We ran DFT (r2SCAN) on PdFeSb in P4/nmm and found that its volume is 17.1 Å³/atom.
When CsRh4Pb4 in I4/m is calculated with DFT-PBE, the volume is 27.8 Å³/atom.
When Au2CoZr2 in I4/mmm is calculated with DFT (LDA), the volume is 16.9 Å³/atom.
In experiments on BiBa2SbO6 (R-3), the volume is 15.66 Å³/atom (diffraction). We ran DFT (r2SCAN) on rhombohedral BiBa2SbO6 and found that its volume is 15.7 Å³/atom.
Measurements on MgCl2 (P-3m1) find a volume of 22.68 Å³/atom (diffraction). We ran r²SCAN+rVV10 on beta-MgCl2 in P-3m1 and found that its volume is 22.1 Å³/atom.
When BeSO4 (I-4) is measured, the volume is 11.59 Å³/atom (diffraction). When BeSO4 in I-4 is calculated with DFT (r2SCAN), the volume is 11.6 Å³/atom.
We ran DFT (r2SCAN) on Sn4Cu4Tb3 in Immm and found that its volume is 20.6 Å³/atom.
When ZnMo4B4 in P-4m2 is calculated with DFT (r2SCAN), the volume is 10.7 Å³/atom.
We ran DFT (r2SCAN) on AlGa2Cu2 in P-3m1 and found that its volume is 14.8 Å³/atom.
When Ga3CuSc in I4mm is calculated with DFT (r2SCAN), the volume is 16.5 Å³/atom.
We ran DFT (r2SCAN) on ScNdTe3 in Cmcm and found that its volume is 30.8 Å³/atom.
We ran DFT (r2SCAN) on Al4Ir4Ba in P4/nmm and found that its volume is 17.5 Å³/atom.
When Al4CuNi in P4/mmm is calculated with DFT (r2SCAN), the volume is 15.3 Å³/atom.
We ran DFT (r2SCAN) on KPF6Kr2 in Fm-3m and found that its volume is 18.8 Å³/atom.
When Sc2CCl2 in R-3m is calculated with r²SCAN+rVV10, the volume is 18.0 Å³/atom.
We ran r²SCAN+rVV10 on TlOCl in C2/m and found that its volume is 19.4 Å³/atom.